According to PBEsol+DMFT, Ba3 Ni1 O4 in R-3c has a max. long-lived d moment (PM state) of 1.878 μ_B and a maximum instantaneous local moment of a d shell of 1.923 μ_B.

According to mBEEF, K1 S3 in C2 has a calculated band-gap energy of 2.26 eV.

At the GGA-PBEsol level, Ba4 O9 Ta2 in P63/m (at 12 GPa) (remark: doubtful) shows a directionally averaged hole effective mass (harmonic mean) of 2.020 m_e.

According to r²SCAN, As1 Br2 Cl1 Sr3 in P4/mmm (-1% biaxial strain in the (001) plane) has a calculated band-gap energy of 1.80 eV.

At the HSE level, Ag2 Al5 Ti1 in I4/mmm (on the lattice of TiCo2Al5) shows an elastic constant C33 of 255.5 GPa, an elastic constant C44 of 139.1 GPa, a polycrystalline Poisson's ratio ν (Hill average) of 0.334, a longitudinal wave velocity of the polycrystalline aggregate of 7.347 km/s, an aggregate shear-wave velocity VS of 3.668 km/s and an elastic Debye temperature θD of 515.2 K.

At the r²SCAN level, AgIn3P2Se2 in P-4m2 shows an average electron effective mass of 0.06 m_e.

In the lab, Ba1 Co1 Er2 O5 (Immm) shows a volume of 13.67 Å³/atom (diffraction). According to PET-OMat-S (machine-learned potential), Ba1 Co1 Er2 O5 in Immm has a mean atomic volume of 13.8 Å³ per atom.

According to MACE-MPA-0 (machine-learned potential), Cr3 N4 Ta4 W1 in Amm2 has a G_Hill of 115.6 GPa, a Young's modulus (Voigt–Reuss–Hill average) of 305.1 GPa, a polycrystalline Poisson's ratio ν (Hill average) of 0.319, a longitudinal wave velocity of the polycrystalline aggregate of 5.664 km/s, an aggregate shear-wave velocity VS of 2.918 km/s and an elastic Debye temperature θD of 432.1 K.

According to GGA-PBEsol, C2 Si1 Ta1 Ti3 in Cmcm has a mean atomic volume of 12.6 Å³ per atom.

At the r²SCAN level, PtPdRu6Si4 in Pm shows an average first-shell bond length around the Ru site of 2.704 Å.

According to GGA-PBEsol, Cr1 Hf2 N4 Ti1 in Pmm2 (+1.6% biaxial strain in the (100) plane, other dimensions held) has a density of electronic states g(E) within roughly 0.2 eV on either side of the Fermi level of 0.396 states/eV per atom, a spin polarization P close to the Fermi level of 0.10 %, a maximum atom-resolved spin moment of 2.206 μ_B, a ΔE vs. the undeformed cell of 9.515 meV atom⁻¹ and an average in-plane stress (tensile positive) of 9.647 GPa.

According to WC, B1 K3 P2 in C2/c (remark: doubtful: it includes the strain energy of another functional's geometry) has a heat of formation of -0.38 eV/atom.

At the GGA-PBEsol level, Pb1 S2 Zn1 in I-42d shows a mean atomic volume of 22.5 Å³ per atom.

According to GGA-PBEsol, Co1 Ge2 Ni1 in P21/m has a heat of formation of -0.23 eV/atom.

According to LDA, F8 Mg2 Ni1 Sr1 in P2/m (spins parallel) has a mean atomic volume of 12.0 Å³ per atom.

At the r²SCAN level, Al3 O14 Sb1 Si2 Sr3 in P321 (-1.5% biaxial strain in the (0001) plane) shows a mean atomic volume of 12.5 Å³ per atom.